{"formula": "MgCoF4", "sg": "Cmmm", "xc": "GGA-PBE", "max. atomic spin moment ms [μB]": 2.820}
{"formula": "MnBi2Te4", "case": "isolated sheet", "xc": "r²SCAN", "max. atomic spin moment ms [μB]": 4.396}
{"formula": "Al2GeSiO7", "sg": "Cm, monoclinic", "case": "F dopant on an O site (site 5 of 5), 7.14% F", "xc": "HSE06@PBE", "remark": "doubtful: differences from other cells or methods may come from unequal k-meshes, smearings or other settings", "max. atomic spin moment ms [μB]": 0.238}
{"formula": "Mn2VPO7", "sg": "Cm, monoclinic", "xc": "PBEsol+U", "max. atomic spin moment ms [μB]": 4.544}
{"formula": "(100) Fe3Al2Si3 surface", "sg": "P-1, triclinic", "case": "8.4 Å film", "xc": "GGA-PBEsol", "max. atomic spin moment ms [μB]": 1.488}
{"formula": "CdCuAl4O8", "sg": "F-43m, cubic", "xc": "GGA-PBE", "max. atomic spin moment ms [μB]": 0.597, "mixing energy relative to CuAl2O4 and CdAl2O4 in the I41/amd structure [meV/atom]": 16.46}
{"formula": "LiCrSi2O6", "sg": "C2/c", "xc": "r²SCAN", "max. atomic spin moment ms [μB]": 2.387, "expt.": "LiCrSi2O6 (P21/c): ordered moment 2.06 μB (for Cr, by neutron diffraction)"}
{"formula": "β-TiCl3", "sg": "P63/mcm", "case": "neutral Ti vacancy, 24-atom cell", "xc": "PBE+D3(BJ)", "max. atomic spin moment ms [μB]": 0.000}
{"formula": "Ca2Pt3O8", "sg": "R-3m", "case": "neutral Ca vacancy, 26-atom cell", "xc": "GGA-PBE", "max. atomic spin moment ms [μB]": 0.000}
{"formula": "Y4Sc8In4CN15", "sg": "Fmm2", "xc": "AM05", "remark": "doubtful", "max. atomic spin moment ms [μB]": 0.005}
{"formula": "MnPS3", "sg": "C2/m, monoclinic", "xc": "LDA", "max. atomic spin moment ms [μB]": 4.521, "expt.": "ordered moment 4.43 μB (monoclinic layered, antiferromagnetic, for Mn, neutron powder diffraction)"}
{"formula": "Cd3CoSe4", "sg": "Amm2, orthorhombic", "xc": "optB88-vdW", "max. atomic spin moment ms [μB]": 2.452}
{"formula": "In2GaB3N3P3", "sg": "P31m, trigonal", "case": "neutral P interstitial, 36-atom cell", "xc": "r²SCAN", "max. atomic spin moment ms [μB]": 0.201}
{"formula": "(11-20) NiP2O6 surface", "sg": "P-31m, trigonal", "case": "6.7 Å film", "xc": "GGA-PBEsol", "remark": "not the ground state", "max. atomic spin moment ms [μB]": 1.595}
{"formula": "SbCrO3", "sg": "R32, rhombohedral", "xc": "GGA-PBE", "max. atomic spin moment ms [μB]": 2.847}
{"formula": "Cu2FeGeS4", "sg": "Fmm2, orthorhombic", "xc": "GGA-PBE", "max. atomic spin moment ms [μB]": 3.010, "expt.": "Cu2FeGeS4 (I-42m): ordered moment 3.5 μB (for Fe, give or take 0.3, at 4.2 K, by neutron diffraction, on a powder)"}
{"formula": "AlN", "case": "Ge dopant on an Al site, under -0.5% of biaxial strain in the (0001) plane, 1 in 18", "xc": "PBE+D3(BJ)", "max. atomic spin moment ms [μB]": 0.203}
{"formula": "alpha-BeI2", "sg": "Ibam", "case": "B substituting for Be, 10% B", "xc": "PBEsol+D3(BJ)", "max. atomic spin moment ms [μB]": 0.117}
{"formula": "SnSi3", "sg": "R3m, rhombohedral", "case": "P dopant on a Si site (next to 4 Si), 1 in 21", "xc": "HSE", "max. atomic spin moment ms [μB]": 0.060}
{"formula": "Ga3Al9O17N", "sg": "P1", "xc": "r2SCAN+D3(BJ)", "max. atomic spin moment ms [μB]": 0.610}
{"formula": "GdS", "sg": "Fm-3m", "case": "(110) surface, 9.8 Å film", "xc": "r²SCAN", "remark": "not the ground state", "max. atomic spin moment ms [μB]": 7.121}
{"formula": "beta-K2CO3", "case": "neutral Cu in an interstitial position, 36-atom cell", "xc": "r²SCAN", "remark": "doubtful: the result may have an error that comes from the set-up or the analysis", "max. atomic spin moment ms [μB]": 0.115}
{"formula": "Na6Sn2S7", "sg": "C2/c, monoclinic", "case": "In dopant on a Sn site, 1 in 4", "xc": "GGA-PBE", "max. atomic spin moment ms [μB]": 0.166}
{"formula": "(010) Li2CuO2 surface", "sg": "Immm, orthorhombic", "case": "5.6 Å film", "xc": "GGA-PBE", "remark": "doubtful", "max. atomic spin moment ms [μB]": 0.562}